First-principles data

tusionite (MnSn(BO₃)₂); r²SCAN+U; largest atomic moment: 4.33 μB; magnetisation: 0.00 T; lead of parallel spins over the best other order: -1 meV per magnetic atom; vs measured: saturation moment per atom 0.502 μB (powder, in a saturating field, 1.8 K, saturation magnetization in fields up to 14 T)
SmReCo in Cmcm; r2SCAN meta-GGA (remark: 4f moments left out; the magnetic order is undecided); largest atomic moment: 1.66 μB; magnetisation: 0.18 T; size of the spin polarisation at Fermi level: 2 %; lead of parallel spins over the best other order: -22.4 meV per magnetic atom
Al1 O6 Sr2 W1 in Fm3̄m; r2SCAN meta-GGA; largest atomic moment: 0.45 μB; magnetisation: 0.10 T; size of the spin polarisation at Fermi level: 100 %; lead of parallel spins over the best other order: 30 meV per magnetic atom
CsCuVO4 in Pna21; r²SCAN+U; largest atomic moment: 0.71 μB; magnetisation: 0.00 T; lead of parallel spins over the best other order: -1 meV per magnetic atom
Gd1 Ni2 O5 in Pbam; r²SCAN+U (remark: the magnetic order is undecided); largest atomic moment: 6.86 μB; magnetisation: 0.00 T; lead of parallel spins over the best other order: -2.5 meV per magnetic atom
N3 O37 W15 in C2/m; r2SCAN meta-GGA (remark: the magnetic order is undecided); largest atomic moment: 0.18 μB; magnetisation: 0.03 T; size of the spin polarisation at Fermi level: 22 %; lead of parallel spins over the best other order: 0.0 meV per magnetic atom
B1 Co9 Fe3 Si3 in I4mm; r2SCAN meta-GGA; largest atomic moment: 2.96 μB; magnetisation: 1.41 T; size of the spin polarisation at Fermi level: 28 %; lead of parallel spins over the best other order: 106 meV per magnetic atom
Cu2 O8 Tl3 V2 in P1̄; r²SCAN+U; largest atomic moment: 0.69 μB; magnetisation: 0.00 T; lead of parallel spins over the best other order: -1 meV per magnetic atom
Li1 N2 W1 in P6₃/mmc; r²SCAN+rVV10; largest atomic moment: 0.16 μB; magnetisation: 0.15 T; size of the spin polarisation at Fermi level: 48 %; lead of parallel spins over the best other order: 8 meV per magnetic atom
CuGeO3 in Pnma; r²SCAN+U; largest atomic moment: 0.71 μB; magnetisation: 0.00 T; lead of parallel spins over the best other order: -36 meV per magnetic atom
Al1 N1 Ti1 V1 in P6₃mc; r2SCAN meta-GGA; largest atomic moment: 0.65 μB; magnetisation: 0.00 T; size of the spin polarisation at Fermi level: 0.00 %; lead of parallel spins over the best other order: -5 meV per magnetic atom
Sc1 Ti1 V2 in Fm3̄m; DFT (PBEsol); largest atomic moment: 1.98 μB; magnetisation: 0.00 T; size of the spin polarisation at Fermi level: 0.00 %; lead of parallel spins over the best other order: -228 meV per magnetic atom